Computed values

Q: What does DFT (PBEsol) give for ordered Mg0.2Hg0.8S0.8Se0.2 (space group R3m)?
A: The atomic volume is 25 Å3/atom.

Q: What does vdW-DF-cx give for MgCu2Ga (space group P4/mmm)?
A: The atomic volume is 14 Å3/atom.

Task: estimate the r2SCAN meta-GGA result for La4Au3Zn (space group P4/mmm) (pressure: 8 GPa).
Answer: atomic volume 24 Å3/atom

Task: estimate the r2SCAN meta-GGA result for CaMgH2N2 (space group Pnnm).
Answer: atomic volume 9 Å3/atom

Task: estimate the DFT (PBEsol) result for Al4P3Sb (space group Pmm2).
Answer: atomic volume 22 Å3/atom

Task: estimate the rev-vdW-DF2 result for CdCN2 (space group R-3m) (-1% (0001) biaxial strain).
Answer: atomic volume 13 Å3/atom
Experimentally, unstrained CdCN2 (R-3m) has a volume of 13.10 Å³/atom (diffraction).

Task: estimate the MACE-MPA-0 (machine-learned potential) result for CaAgPO4 (space group I-4).
Answer: atomic volume 17 Å3/atom

Task: estimate the PET-OMAD-S (machine-learned potential) result for ordered In2.5Ga0.5S4 (space group I-4) (under uniaxial strain of +1% in the [110] direction).
Answer: atomic volume 23 Å3/atom

Q: What does HSE06 hybrid DFT give for Sc6NiRu2Ir3 (space group C2/m) (+1% uniaxial strain along [010])?
A: The atomic volume is 16 Å3/atom.

Task: estimate the r2SCAN meta-GGA result for Ti4AsInN2 (space group P-6m2).
Answer: atomic volume 14 Å3/atom

Q: What does HSE06 hybrid DFT give for MgPt5P (space group P4/mmm)?
A: The atomic volume is 15 Å3/atom.

Task: estimate the r2SCAN+rVV10 result for RbAu3Te2 (space group P-3m1).
Answer: atomic volume 32 Å3/atom

Task: estimate the DFT (PBEsol) result for ordered Mg0.5Zn0.5O (space group P3m1).
Answer: atomic volume 12 Å3/atom

Task: estimate the DFT-LDA result for ordered Sc3Ta0.5Nb0.5O (space group Fm-3m).
Answer: atomic volume 16 Å3/atom

Task: estimate the r2SCAN meta-GGA result for Pb4SeS2Te (space group Cmmm).
Answer: atomic volume 30 Å3/atom

Q: What does DFT (PBEsol) give for Ti5Mo (space group Cmmm)?
A: The atomic volume is 16 Å3/atom.